When Ti3V2Hf3 (Immm) is calculated with DFT-r2SCAN, the average volume per atom is 18.0 Å³/atom.
We ran HSE06+D3(BJ) on C4H8N2O4 (C2/m) and found that its average volume per atom is 9.3 Å³/atom. As measured, it has a volume of 9.35 Å³/atom (diffraction).
When Mg2CuInSe4 (P1) (P1 order with 54% unlike pairs) is calculated with DFT-PBEsol, the average volume per atom is 25.1 Å³/atom.
We ran HSE06+D3 on C24H16S2 (P21/c) (at 2 GPa) and found that its average volume per atom is 8.8 Å³/atom. When C24H16S2 (P21/c) at ambient pressure is measured, the volume is 10.14 Å³/atom (293 K, diffraction).
When Fe₄CoNi₁₅ (P4/mmm) (external pressure of 12 GPa) is calculated with DFT-HSE06, the average volume per atom is 10.6 Å³/atom.
When VGe₂ (I4/mmm) is calculated with DFT-HSE06, the average volume per atom is 14.3 Å³/atom.
When LaZn₃Al (I4mm) (-1.6% [110] uniaxial strain) is calculated with PET-OMat-S (machine-learned potential), the average volume per atom is 20.0 Å³/atom.
We ran DFT-PBEsol on V2CrTi (P4/mmm) and found that its average volume per atom is 13.2 Å³/atom.
When CuSbF₆ (Fm3̄m) is calculated with DFT (LDA), the average volume per atom is 15.5 Å³/atom.
When Cs₃NbO₄ (Imm2) is calculated with LAK, the average volume per atom is 26.1 Å³/atom.
When Pd₈Ga₆SnGe (R3) (+0.5% isotropic strain within the (0001) plane) is calculated with DFT-PBEsol, the average volume per atom is 15.1 Å³/atom.
We ran DFT-r2SCAN on Mn₇S₂Te₅ (R3m) and found that its average volume per atom is 29.3 Å³/atom.
We ran MACE-MPA-0+D3(BJ) (machine-learned potential) on NaLi₂Rh₃O₆ (R3̄) and found that its average volume per atom is 10.4 Å³/atom.
We ran SevenNet-0 (machine-learned potential) on Zr₆GeP₂ (P6̄2m) and found that its average volume per atom is 19.4 Å³/atom.
When MgZnHg₂Te₄ (I4̄2m) (+2% isotropic strain within the (001) plane) is calculated with MACE-MPA-0 (machine-learned potential), the average volume per atom is 35.0 Å³/atom.
When TaNbTi₄Mo₂ (P4̄m2) is calculated with DFT-PBEsol, the average volume per atom is 16.2 Å³/atom.